Computed values

We ran r2SCAN+U on BaCuSi4O10 in P4/ncc and found that its shear elastic modulus is 30 GPa and its elastic modulus is 81 GPa.
We ran DFT (r2SCAN) on W8MnAl in P4/m and found that its heat of formation is 0.1 eV per atom.
We ran DFT (r2SCAN) on Na8SnGe7O12 in R3 and found that its theoretical electronic band gap is 1.1 eV.
We ran DFT (r2SCAN) on Ta3V10S25 in P-3m1 and found that its heat of formation is -1.1 eV per atom.
When CaCu3Ti2Ta2O12 in Pn-3 is calculated with DFT (r2SCAN) (remark: the magnetic order is undecided), the magnetic moment is 0.1 μB per atom.
When (As4SeS2)(As4S3)2 in Cm is calculated with an optimally tuned hybrid with spin-orbit coupling, the theoretical electronic band gap is 3.0 eV.
We ran derived from a search for surface states (r2SCAN) on Mg7Zn3O10 in P-6m2 (remark: may differ on a face or cut of like energy) and found that its surface-to-bulk band gap ratio (semilocal DFT) is 87 %.
We ran DFT (r2SCAN) on the (1 1 2) surface of TiCoGa4Ge in P4/mmm (NSP calculation) and found that its surface energy σ is 0.8 J/m2.
We ran DFT (r2SCAN) on a neutral nitrogen-site vacancy in CoMn3MoN5 in P63mc and found that its M_tot(with vacancy) − M_tot(pristine) is 0.23 μB.
When the (100) surface of SrAcAlTiO6 in P4/nmm is calculated with DFT (r2SCAN), the surface energy σ is 1.5 J/m2.
We ran DFT (r2SCAN) on GaAsSe in Pnma and found that its volume is 26 Å³ per atom.
We ran r2SCAN+rVV10 on AgRh2Se4 in C2/m and found that its shear elastic modulus is 32 GPa and its elastic modulus is 88 GPa.
We ran DFT (r2SCAN) on sodium niobate in Fd-3m and found that its volume is 14 Å³ per atom. Experiment gives NaNbO3 (Pbcm) a volume of 11.88 Å³/atom (diffraction).
When CuInTa2S4 in P3m1 is calculated with r2SCAN+rVV10, the theoretical electronic band gap is 0.0 eV.
We ran r2SCAN+rVV10 on LiVO2(OH)2 in P1 and found that its shear elastic modulus is 12 GPa and its elastic modulus is 33 GPa.
We ran r2SCAN+rVV10 on the (111) surface of Be2AlSbTe2 in Pmmm and found that its surface energy σ is 0.2 J/m2.